[GGA-PBEsol] CdSnP2 [P3m1], [11-20] axis strained uniaxially by +1%: cell volume per atom = 25.4 Å3/atom
[GGA-PBEsol] AlBAs2 [R3m], lattice fixed to that of AlBP2 (remark: without LO-TO splitting): highest optical phonon frequency at Γ = 708 cm^-1
[GGA-PBEsol] CuFe5Se6 [P-3m1], [11-20] axis strained uniaxially by -2%: average DOS within approximately ±0.4 eV of the Fermi level = 0.966 states/eV per atom, spin polarization ratio near the Fermi energy = -29.78 %, largest single-site spin moment (m_max) = 2.054 μ_B, strain-induced change in total energy = 3.524 meV per atom, uniaxial stress (+ tensile, − compressive) = -3.203 GPa
[PBE0@PBE] Mo2Se3Te [P3m1], +1% biaxial strain in the (0001) plane: calculated VBM–CBM gap = 1.62 eV; vs expt.: Mo2Se3Te (alloy, P63/mmc): optical gap = 1.42 eV (1 layer, photoluminescence peak)
[GGA-PBEsol] Hg2Re2O7 [Fd-3m]: formation energy per atom = -1.13 eV per atom
[PET-OMat-S (machine-learned potential)] InSe, freestanding sheet (remark: without LO-TO splitting): highest optical phonon frequency at Γ = 215 cm^-1
[GGA-PBEsol] CoCuMo2 [P4/mmm], lattice fixed to that of CoCuAl2: ρλ figure of merit for c-axis transport = 8.601 10⁻¹⁶ Ω m²
[GGA-PBEsol] GeBi3GaTe7 [P3m1]: average DOS within approximately ±0.4 eV of the Fermi level = 0.297 states/eV per atom
[PET-MAD-S 1.6 (machine-learned potential)] ordered AlAs0.75Sb0.25 [Pmm2], -2.4% (100) biaxial strain, out-of-plane dimension fixed: lowest zone-centre optic mode frequency (negative when imaginary) = 66.24 cm^-1
[GGA-PBE] GeBiSbS4 [I-4m2] (remark: without LO-TO splitting): highest optical phonon frequency at Γ = 228 cm^-1
[PBE+U] perovskite RbMnF3 [Pm-3m]: bulk modulus = 64 GPa; vs expt.: bulk modulus = 68 GPa (cubic perovskite, adiabatic)
[PBE+D3(BJ)] In9Ga3Se6TeS5 [P31m], -3% biaxial strain in the (0001) plane: harmonic mean of the directional hole effective masses = 0.309 m0, strain-induced change in total energy = 14.72 meV per atom, ⟨σ∥⟩ (tension positive) = -2.921 GPa
[GGA-PBE] RbLaSn2S6 [P4/mmm]: average DOS within approximately ±0.2 eV of the Fermi level = 0.209 states/eV per atom
[rigid-ion Morse (force field)] orthorhombic perovskite BaTiO3 (remark: doubtful): lowest zone-centre optic mode frequency (negative when imaginary) = 191.5 cm^-1
[PBEsol+SOC] WSSe [R3m]: calculated smallest direct gap = 1.501 eV; vs expt.: WSSe (alloy, P63/mmc): optical gap = 1.77 eV (1 layer, micro-photoluminescence peak)
[EAM (force field)] A15 Zr3Au, +1% equibiaxial strain in (110): strain-induced change in total energy = 1.038 meV per atom, ⟨σ∥⟩ (tension positive) = 0.708 GPa
[GGA-PBEsol] EuSnN2 [P3m1], -0.8% equibiaxial strain in (0001): avg. Fermi velocity vF = 0.872 10⁵ m/s, largest single-site spin moment (m_max) = 6.465 μ_B
[CHGNet 0.3.0 (machine-learned potential)] HfWN2 [P-6m2], [0001] axis strained uniaxially by +2.4%: cell volume per atom = 11.2 Å3/atom
[r²SCAN] ordered Sn0.5Ge1.5SiN4 [Pm], +2.4% equibiaxial strain in (001): unit-cell edge length a = 8.127 Å, lattice constant b = 3.151 Å, lattice parameter c = 8.004 Å, ρ = 4.738 g cm⁻³, mean nearest-neighbor separation = 1.804 Å, d_min(Sn–first shell) = 1.942 Å
[GGA-PBE] Ir2ZnSi2 [P-3m1], +1.5% (0001) biaxial strain, out-of-plane dimension fixed: average DOS within approximately ±0.2 eV of the Fermi level = 0.326 states/eV per atom, strain-induced change in total energy = 8.120 meV per atom, ⟨σ∥⟩ (tension positive) = 5.633 GPa
[GGA-PBEsol] HgBa2CuO4 [P4/mmm], +3% equibiaxial strain in (001): average DOS within approximately ±0.2 eV of the Fermi level = 0.101 states/eV per atom, strain-induced change in total energy = 15.38 meV per atom, ⟨σ∥⟩ (tension positive) = 4.556 GPa
[LDA] MnAu [Pm-3m]: average DOS within approximately ±0.4 eV of the Fermi level = 0.643 states/eV per atom, largest single-site spin moment (m_max) = 3.479 μ_B; vs expt.: MnAu (body-centred tetragonal, c/a < 1, P4/mmm): ordered moment = 4.2 μB (for Mn)
[GGA-PBEsol] fcc Ru: Voigt-Reuss-Hill Poisson ratio ν_VRH = 0.245, longitudinal wave speed cL in a polycrystal = 7.007 km s⁻¹, aggregate shear-wave velocity VS = 4.071 km s⁻¹, Debye temperature from elastic constants = 566.6 K; vs expt.: Ru (P63/mmc): longitudinal speed of sound = 6530 m/s, transverse speed of sound = 3.93 km/s (single crystal, 295 K); Ru (hcp, P63/mmc): Poisson's ratio = 0.25; Ru (hexagonal, P63/mmc): Debye temperature = 600 K
[SevenNet-0 (machine-learned potential)] Cs2SnF6 [Fm-3m], at 5 GPa: cell volume per atom = 18.5 Å3/atom
[GGA-PBEsol] Cd4Hg2SeS5 [P3m1], +1.5% equibiaxial strain in (11-20): unit-cell edge length a = 4.193 Å, lattice parameter c = 20.68 Å, ρ = 5.839 g cm⁻³, mean nearest-neighbor separation = 2.550 Å, d_min(Hg–first shell) = 2.556 Å, longest Hg–neighbour distance in the first coordination sphere = 2.561 Å
[r²SCAN] Zr3N2O3 [Cmc21], -0.75% biaxial strain in the (001) plane (remark: doubtful): effective mass of electrons = 1.22 m0
[MACE-MPA-0 (machine-learned potential)] FeNi3S8 [R-3]: bulk modulus = 114 GPa
[r²SCAN] CuAu-I ordered In0.5Ga0.5As [P-4m2]: calculated VBM–CBM gap = 0.32 eV; vs expt.: In0.5Ga0.5As (alloy, F-43m): band gap = 0.75 eV
[HSE06@PBE] SnAl2HfO6 [P4/mmm]: calculated smallest direct gap = 3.147 eV
[r²SCAN] CoMoSi4 [Cmme]: average DOS within approximately ±0.4 eV of the Fermi level = 0.431 states/eV per atom
[PW91] ordered Hf0.5Ti0.5C [P4/mmm]: formation energy per atom = -0.89 eV per atom
[PET-OMAD-S (machine-learned potential)] MgReAs2 [R3m]: formation energy per atom = 0.37 eV per atom